First-principles data

HSE06 predicts that Cs2SrMgBr6 in Fm-3m, no. 225 has a lattice constant a of 11.36 Å, a density of 3.885 g/cm³ and a mean distance to the nearest neighbour of 2.980 Å. r2SCAN+SOC gives Cu3VS3Se in R3m a volume of 20.0 Å³ per atom. PBEsol gives TaVN in P-3m1 (remark: without LO-TO splitting) a highest zone-center phonon frequency of 618 cm⁻¹. vdW-DF-C09 gives Hf3N in P6322 a lowest optical phonon at the zone centre (negative if imaginary) of 83.67 cm⁻¹. optB88-vdW predicts that LiZn2GaS4 in I-42m, no. 121 has a calculated band gap of 2.40 eV. r²SCAN gives Cu4SO3 in I-42m, no. 121 a volume of 12.3 Å³ per atom. r²SCAN gives PtGeTe in Pmn2_1, no. 31 a density of 10.12 g/cm³, a mean distance to the nearest neighbour of 2.557 Å, a lattice constant a of 3.958 Å, a lattice constant b of 5.206 Å, a lattice constant c of 6.297 Å and a mean distance from the Pt site to its 6 nearest neighbours of 2.611 Å. SOGGA predicts that InCu in P6_3/mmc, no. 194 (at 5 GPa) (remark: without LO-TO splitting) has a highest zone-center phonon frequency of 283 cm⁻¹. r²SCAN predicts that AgHg2AlTe4 in I-42m has a volume of 33.0 Å³ per atom. PBEsol predicts that scheelite lanthanum niobate has a formation energy of -3.20 eV per atom. HSE06 predicts that Cs2CdZnP2 in P-6m2, no. 187 has a density of 4.499 g/cm³, a mean distance to the nearest neighbour of 2.925 Å, a lattice constant a of 4.305 Å, a lattice constant c of 11.62 Å and a mean distance from the Cs site to its 12 nearest neighbours of 3.824 Å. PBEsol gives BeSO4 (beryllium sulfate) in I-4, no. 82 a calculated band gap of 7.01 eV. r²SCAN predicts that MgCdZn2Te2S2 in Cm, no. 8 (remark: doubtful) has a hole mass (harmonic mean over directions) of 0.336 m_e. HSE06 gives GdAsO4 (gadolinium arsenate) in I4_1/amd, no. 141 (+3.38% shear strain between [110] and [001]) (remark: without LO-TO splitting) a highest zone-center phonon frequency of 896 cm⁻¹. In the lab, unstrained GdAsO4 (I41/amd) shows a highest zone-centre phonon of 887 cm⁻¹ (polarised Raman). PET-OMat-S (machine-learned potential) gives VWPt6 in P-6m2, no. 187 (remark: without LO-TO splitting) a highest zone-center phonon frequency of 193 cm⁻¹. r2SCAN+D3(BJ) predicts that InGaSe2Te in Cm (-0.75% biaxial strain in the (001) plane) has a lowest optical phonon at the zone centre (negative if imaginary) of 15.19 cm⁻¹.